Computed values

Experimentally, AgO (P21/c) has a formation enthalpy of -12 kJ/mol, or -0.063 eV per atom (at 298 K). Within PBE, argentic oxide (AgO) (Pm-3n, No. 223) is found to have a ΔH_f of -0.02 eV atom⁻¹. Within r2SCAN+rVV10, Ni₅V₂O₁₀ (C2/m, No. 12) is found to have a ΔH_f of -1.64 eV atom⁻¹. Within an independent-particle absorption spectrum (r2SCAN+D4, shifted to HSE06's gap), Rh₂TeBr₅ (P-1, No. 2) (gap: HSE06, wavelength: 589, thickness: 500) is found to have a computed energy of the absorption threshold above the fundamental gap of 0.19 eV, a difference in optical absorption threshold between polarizations of 0.08 eV, an α at λ = 589 nm of 9.91 per μm, a theoretical maximum solar cell efficiency for a film 500 nm thick of 21.1 %, a RI at 589 nm of 3.54 and an optical birefringence at 589 nm of 0.740. CsAu(CN)2 (R-3m) was studied in HSE06, where its computed bandgap energy equals 2.66 eV. Ba2Fe2O5 (Imma) was studied in r2SCAN+U, where its volumetric mass density equals 5.85 g/cm^3. Within r2SCAN+rVV10, NbSi₂N₄ (P-3m1, No. 164) is found to have a volumetric mass density of 4.61 g/cm^3, an E_coh per atom of 6.26 eV atom⁻¹ and a density of states at the Fermi level of 0.149 per eV per atom. Ba₂BN₂H₃ (P3m1, No. 156) was studied in r2SCAN, where its net magnetic moment μ equals 0.00 Bohr magnetons per atom. NaHfON (P2/m, No. 10) was studied in r2SCAN+rVV10, where its net magnetic moment μ equals 0.00 Bohr magnetons per atom. Li₂Tl (P6/mmm, No. 191) was studied in r2SCAN, where its volumetric mass density equals 6.35 g/cm^3, its decomposition energy ΔE_d (compound minus competing phases) equals 38 meV/atom, its E_coh per atom equals 1.98 eV atom⁻¹ and its density of states at the Fermi level equals 0.29 per eV per atom. As measured, MgSe (phase not stated) has a formation enthalpy of -65.2 kcal/mol (298 K). zinc blende magnesium selenide was studied in r2SCAN+rVV10, where its ΔH_f equals -1.45 eV atom⁻¹. YPt4Ga (P-6m2) was studied in r2SCAN, where its volumetric mass density equals 14.45 g/cm^3, its E_coh per atom equals 5.75 eV atom⁻¹ and its density of states at the Fermi level equals 0.50 per eV per atom. Experiment gives EuZn2P2 (P-3m1) a saturation moment per atom of 1.4 μB (trigonal anti-La2O3 (CaAl2Si2) type, single crystal, in a saturating field, magnetisation versus field). EuZn2P2 (P-3m1) was studied in r2SCAN (remark: the magnetic order is undecided), where its largest local moment equals 6.79 μB, its magnetisation μ_0M equals 0.83 T, its magnitude of the spin polarisation P at the Fermi energy equals 100 % and its lowest energy among non-FM spin configurations, referenced to FM equals 4 meV per magnetic atom. titanous chloride (TiCl₃) (C2/c, No. 15) was studied in a test of r2SCAN+U+rVV10's magnetic order (no splitting calculated), where its mean altermagnetic spin-splitting energy calculated with the HSE06 hybrid functional equals 0.000 eV. EuPdGe (P2₁/c, No. 14) was studied in r2SCAN, where its modulus of rigidity (G) equals 23 GPa and its Young modulus equals 62 GPa. Within r2SCAN, calibrated, barium monoferrite (BaFe₂O₄) (Ama2, No. 40) (element: Fe) is found to have a Mössbauer isomer shift (IS) of iron-57 of 0.27 mm/s. Cs₂TlPCl₆ (Fm-3m, No. 225) was studied in r2SCAN, where its ΔH_f equals -1.43 eV atom⁻¹. calcium metagermanate (CaGeO₃) (R-3, No. 148) was studied in PBE, where its computed smallest valence-to-conduction band separation at the same k-point equals 4.02 eV. Cs₂TlCl₆ (Fm-3m, No. 225) was studied in r2SCAN+rVV10, where its volumetric mass density equals 4.20 g/cm^3, its decomposition energy ΔE_d (compound minus competing phases) equals 91 meV/atom, its E_coh per atom equals 2.80 eV atom⁻¹ and its density of states at the Fermi level equals 0.70 per eV per atom. Pt₃S₂Cl₂ (Immm, No. 71) was studied in HSE06, where its computed smallest valence-to-conduction band separation at the same k-point equals 2.22 eV. Cu₂NiO₃ (C2/m, No. 12) was studied in r2SCAN+U, where its largest local moment equals 1.65 μB, its magnetisation μ_0M equals 0.00 T and its lowest energy among non-FM spin configurations, referenced to FM equals -30.9 meV per magnetic atom. Within r2SCAN, RbAl(CN₂)₂ (I4/mcm, No. 140) is found to have a volumetric mass density of 2.40 g/cm^3, a decomposition energy ΔE_d (compound minus competing phases) of -3 meV/atom and an E_coh per atom of 5.44 eV atom⁻¹. Within r2SCAN, zinc metaborate (ZnB₂O₄) (Pc, No. 7) is found to have a net magnetic moment μ of 0.00 Bohr magnetons per atom. MgHfN₂ (R-3m, No. 166) was studied in r2SCAN, where its ΔH_f equals -1.67 eV atom⁻¹. KLaMo₂O₈ (I-4, No. 82) was studied in r2SCAN, where its computed bandgap energy equals 3.92 eV. BiIO4 (C2/m) was studied in r2SCAN+rVV10, where its ΔH_f equals -0.78 eV atom⁻¹. Within r2SCAN, LiMnP (Pnma, No. 62) is found to have a net magnetic moment μ of 0.00 Bohr magnetons per atom. Au₂AsPO₆ (Cm, No. 8) was studied in HSE06, where its mean atomic volume equals 21.6 Å³ per atom. La₂Be₃H₁₂ (Im-3m, No. 229) was studied in r2SCANh, where its ΔH_f equals -0.25 eV atom⁻¹. SrOs2P2 (I4/mmm) was studied in PBE, where its mean atomic volume equals 18.9 Å³ per atom. When Mn2V2O7 (C2/m) is measured, the volume is 12.85 Å³/atom (diffraction). Within r2SCAN+U+rVV10, beta-Mn2V2O7 (C2/m) is found to have a mean atomic volume of 12.5 Å³ per atom. CsNiAs (Pnma, No. 62) was studied in r2SCAN, where its net magnetic moment μ equals 0.00 Bohr magnetons per atom. Re₂OsC (P-3m1, No. 164) was studied in r2SCAN, where its modulus of rigidity (G) equals 272 GPa and its Young modulus equals 671 GPa.